| Formula | Space group | Case | Functional | Remark | Result | observed |
|---|---|---|---|---|---|---|
| ordered TlCl0.5I0.5 | Amm2 | ε_biax = -1.6% in the (001) plane | rev-vdW-DF2 | - | longest I bond length in the first coordination shell 3.746 angstrom; lattice strain perpendicular to the (001) planes 0.644 % | - |
| ordered Zr0.75Hf0.25O2 | P-4m2 | ε_biax = +1% in the (001) plane | GGA-PBE | doubtful | orientationally averaged effective hole mass (harmonic average) 1.481 mₑ | - |
| ordered Ge0.5Si0.5O2 | F-43m | in the HfSiO4 lattice | RPBE | without LO-TO splitting | highest optical phonon frequency at Γ 816 cm^-1 | - |
| ordered Ti0.5Zr0.5Ge | P-6m2 | - | GGA-PBEsol | - | transverse acoustic velocity v_T in polycrystalline form 2.714 km/s; Θ_D (elastic) 349.0 K | - |
| Ga4 O8 Sn1 | C2/m | - | GFN1-xTB (tight binding) | - | mean atomic volume 11.5 Å³ per atom | - |
| NaLiTaVO6 | R3 | +2.4% biaxial strain in the (11-20) plane | LDA | - | mean atomic volume 10.6 Å³ per atom | - |
| gallium selenide | - | 2D sheet, biaxially strained in plane by +1% | GGA-PBEsol | - | ionization potential 5.81 eV | - |
| hcp zinc | - | - | GGA-PBEsol | - | mean atomic volume 14.1 Å³ per atom | volume 15.21 Å³/atom (diffraction) |
| cinnabar CdTe | P3121 | on the lattice of HgTe | optB88-vdW | - | bulk modulus B 29 GPa | unstrained CdTe (zincblende, F-43m): bulk modulus 42 GPa |
| cubic perovskite strontium titanate | - | ε_[001] = -1%, uniaxial | AM05 | - | mean atomic volume 11.8 Å³ per atom | unstrained SrTiO3 (Pm-3m): volume 11.91 Å³/atom (diffraction) |
| RbCoS2O8 | C2/m | - | PBE+U | - | net spin moment 0.00 Bohr magnetons per atom | - |
| Co3GaN | Pm-3m | - | PET-OMat-S (machine-learned potential) | - | polycrystalline shear modulus in the Voigt-Reuss-Hill approximation 84.08 GPa; Young's modulus E in the Hill approximation 219.4 GPa; C11 339.1 GPa; C12 111.4 GPa; C44 68.53 GPa; VRH Poisson's ratio 0.305 | - |